DFT results

With PBEsol+U, we obtain for Ba2HfMnO6 [#225] (remark: not the ground state) a maximum local spin moment of 3.021 μ_B. With PBE0-1/3, we obtain for Rb2VCl3F [#71] (remark: not the ground state) a maximum local spin moment of 2.695 μ_B. With DFT-PBEsol, we obtain for CrSbF6 [#148] ([1-100]–[0001] shear strain: +4.5%) a maximum local spin moment of 2.505 μ_B, an E(ε) − E(0) of 3.364 meV per atom and a shear stress component of 1.632 GPa. Calculations on Ca2FeO3 [#164] with PBEsol+SOC yield a maximum local spin moment of 3.566 μ_B and a largest orbital moment magnitude on any atom of 0.043 μ_B. Calculations on iron dioxide [#102] (uniaxial strain ∥ [100]: +0.8%) with PBE0 yield a maximum local spin moment of 1.877 μ_B. Calculations on Mg3Sc4Ir [#123] with r2SCAN+rVV10 (remark: doubtful) yield a maximum local spin moment of 0.308 μ_B. Calculations on MnHgSeTe [#156] with TASK (remark: not the ground state) yield a maximum local spin moment of 4.578 μ_B. Calculations on HoCo3B2 [#191] (uniaxial strain ∥ [11-20]: +3%) with DFT-PBEsol yield a maximum local spin moment of 3.748 μ_B and a uniaxial stress σ (positive in tension) of 7.918 GPa. Experiment gives unstrained HoCo3B2 (phase not stated) an ordered moment of 5.08 μB (for Ho, 4.5 K, neutron diffraction). Calculations on Cd2MnS3 [#186] (+3% (11-20) biaxial strain, out-of-plane dimension fixed) with DFT-r2SCAN (remark: not the ground state) yield a maximum local spin moment of 4.496 μ_B, an E(ε) − E(0) of 17.54 meV per atom and an average in-plane stress (tensile positive) of 3.641 GPa. With BEEF-vdW, we obtain for KNdTe2 [R-3m] a maximum local spin moment of 3.033 μ_B. Calculations on AgMnInTe3 [#1] (+1.5% biaxial strain parallel to (100)) with r2SCANh yield a maximum local spin moment of 4.437 μ_B. With LAK, we obtain for Ba2CrTaSO5 [I4mm] (remark: not the ground state) a maximum local spin moment of 2.843 μ_B. With PBEsol+SOC, we obtain for Ag2MnGeS4 [#82] a maximum local spin moment of 4.142 μ_B and a largest orbital moment magnitude on any atom of 0.002 μ_B. With PBEsol+SOC, we obtain for double perovskite LiLa2RuO6 (remark: not the ground state) a maximum local spin moment of 1.862 μ_B and a largest orbital moment magnitude on any atom of 0.023 μ_B. Experiment gives LiLa2RuO6 (P21/c) an ordered moment of 2.2 μB (for Ru, give or take 0.2, by neutron diffraction). With DFT-PBEsol, we obtain for Ba2LaRuO6 [R-3] (+2% uniaxial strain along [0001]) (remark: not the ground state) a maximum local spin moment of 1.669 μ_B, an E(ε) − E(0) of 1.752 meV per atom and a uniaxial stress σ (positive in tension) of 1.720 GPa. As measured, unstrained Ba2LaRuO6 (P-1) has an ordered moment of 1.96 μB (powder, for Ru, neutron diffraction). With DFT-PBEsol, we obtain for SrVF6 [#166] (-1% biaxial strain parallel to (11-20)) a maximum local spin moment of 0.812 μ_B, an E(ε) − E(0) of 0.655 meV per atom and an average in-plane stress (tensile positive) of -0.924 GPa. Calculations on CaMnBr4Cl2 [#5] with DFT (LDA) yield a maximum local spin moment of 2.814 μ_B. With TASK, we obtain for SrFe2S4 [#87] (lattice parameters set to BaFe2S4 values) a maximum local spin moment of 3.594 μ_B. Calculations on CaMnCr4Se8 [#216] (uniaxial strain ∥ [111]: +1%) with r2SCAN+rVV10 yield a maximum local spin moment of 4.475 μ_B. With HSEsol, we obtain for Cu2MnGeSe3Te [#8] a maximum local spin moment of 4.511 μ_B. With r2SCAN+rVV10, we obtain for RbCoF6 [#166] (lattice parameters set to RbIrF6 values) a maximum local spin moment of 1.462 μ_B. Calculations on Li2GaVO4 [I-4] with DFT-HSE06 (remark: doubtful: two programs disagree under PBEsol) yield a maximum local spin moment of 1.592 μ_B. Calculations on Mg3Sc4Rh [#123] with DFT-r2SCAN (remark: doubtful) yield a maximum local spin moment of 0.230 μ_B. With rSCAN, we obtain for MgVO3 [#63] (uniaxial strain ∥ [001]: -1%) a maximum local spin moment of 1.015 μ_B.